{"formula": "ordered Mg0.5Zn0.5O (100) surface", "sg": "C2/m", "case": "6.4 Å thick layer", "xc": "PBE", "theoretical lowest direct bandgap [eV]": 2.159, "experiment": "Mg0.5Zn0.5O (alloy, P63mc): band gap 4.5 eV (film)"}